| crystal | space group | system | functional | result | measured |
|---|---|---|---|---|---|
| tetragonal Nb2Cr2CN | #99 | -2.25% biaxial strain in the (001) plane, other dimensions held | PBEsol | mean density of states in a window of roughly ±0.2 eV centred on EF 0.360 states/eV per atom; elastic strain energy 29.27 meV/atom; mean in-plane stress σ∥ (positive = tensile) -19.85 GPa | - |
| rhombohedral RuNiGe4 | #166 | on the lattice of RuNiSi4 | vdW-DF-cx | mean density of states in a window of roughly ±0.2 eV centred on EF 0.362 states/eV per atom | - |
| YCl | - | sheet | LDA | mean density of states in a window of roughly ±0.2 eV centred on EF 1.549 states/eV per atom | - |
| hexagonal GdAgGe | #189 | +1.6% biaxial strain in the (0001) plane | LDA | mean density of states in a window of roughly ±0.2 eV centred on EF 0.200 states/eV per atom; degree of spin polarisation around EF -20.76 %; maximum local spin moment 6.934 Bohr magnetons | - |
| A15 Nb3Ga | - | - | vdW-DF-cx | mean density of states in a window of roughly ±0.2 eV centred on EF 1.544 states/eV per atom | - |
| cubic NiTa2 | #225 | -1.6% uniaxial strain along [001] | WC | mean density of states in a window of roughly ±0.2 eV centred on EF 1.206 states/eV per atom | - |
| MnFe3 | Cmmm | - | WC | mean density of states in a window of roughly ±0.2 eV centred on EF 0.984 states/eV per atom; average electron speed at the Fermi level 2.978 10⁵ m/s; degree of spin polarisation around EF 46.15 %; maximum local spin moment 2.314 Bohr magnetons | - |
| hexagonal PtSi | #194 | - | PBE | mean density of states in a window of roughly ±0.2 eV centred on EF 0.372 states/eV per atom; average electron speed at the Fermi level 8.535 10⁵ m/s; total energy with respect to the Pnma structure 93.44 meV/atom | - |
| rhombohedral CdNiTe2 | #166 | on the lattice of MnNiTe2 | vdW-DF | mean density of states in a window of roughly ±0.2 eV centred on EF 0.625 states/eV per atom; average electron speed at the Fermi level 5.457 10⁵ m/s | - |
| Li2Ca4ZnCd | R-3m | - | PBEsol | mean density of states in a window of roughly ±0.2 eV centred on EF 0.971 states/eV per atom | - |
| monoclinic InNbP2I2 | #10 | at 3 GPa | optB88-vdW | mean density of states in a window of roughly ±0.2 eV centred on EF 0.499 states/eV per atom | - |
| cubic Hf3TiN4 | #221 | -1.5% biaxial strain in the (001) plane | SCAN | mean density of states in a window of roughly ±0.2 eV centred on EF 0.358 states/eV per atom | - |
| trigonal In2GaAs2Sb | #164 | -2.4% biaxial strain in the (0001) plane, other dimensions held | PBE | mean density of states in a window of roughly ±0.2 eV centred on EF 0.459 states/eV per atom; mean in-plane stress σ∥ (positive = tensile) -3.334 GPa | - |
| hcp Zn | P63/mmc | - | PBEsol | mean density of states in a window of roughly ±0.2 eV centred on EF 0.187 states/eV per atom; average electron speed at the Fermi level 14.91 10⁵ m/s | - |
| rhombohedral GeSi3C6 | #160 | - | LDA | mean density of states in a window of roughly ±0.2 eV centred on EF 0.183 states/eV per atom | - |
| rhombohedral GaBPSb | #160 | - | PBE | mean density of states in a window of roughly ±0.2 eV centred on EF 0.340 states/eV per atom; average electron speed at the Fermi level 9.448 10⁵ m/s | - |
| orthorhombic ScTaAl2 | #31 | +1% biaxial strain in the (001) plane | PBE | mean density of states in a window of roughly ±0.2 eV centred on EF 0.621 states/eV per atom | - |
| trigonal Hf3Se4Te2 | #156 | - | optB88-vdW | mean density of states in a window of roughly ±0.2 eV centred on EF 0.130 states/eV per atom | - |
| Cu3Au-type MnPt3 | - | - | RPBE | mean density of states in a window of roughly ±0.2 eV centred on EF 0.796 states/eV per atom; average electron speed at the Fermi level 4.135 10⁵ m/s; degree of spin polarisation around EF 29.65 %; maximum local spin moment 3.612 Bohr magnetons | ordered moment = 3.6 μB (for Mn) |
| orthorhombic Sn2GePb5 | #25 | +3% biaxial strain in the (001) plane | PBEsol | mean density of states in a window of roughly ±0.2 eV centred on EF 0.228 states/eV per atom; elastic strain energy 6.918 meV/atom; mean in-plane stress σ∥ (positive = tensile) 1.025 GPa | - |
| tetragonal YPt2PbP | #129 | - | r2SCAN | mean density of states in a window of roughly ±0.2 eV centred on EF 0.383 states/eV per atom | - |
| tetragonal RuPd2NiGe2 | #115 | +1% biaxial strain in the (001) plane, other dimensions held | PBE | mean density of states in a window of roughly ±0.2 eV centred on EF 0.766 states/eV per atom | - |
| trigonal RuCrN2 | #156 | on the lattice of RuWN2 | PBEsol | mean density of states in a window of roughly ±0.2 eV centred on EF 0.798 states/eV per atom; degree of spin polarisation around EF -10.98 %; maximum local spin moment 1.273 Bohr magnetons | - |
| monoclinic PbGe3 | #12 | - | r2SCAN | mean density of states in a window of roughly ±0.2 eV centred on EF 0.100 states/eV per atom | - |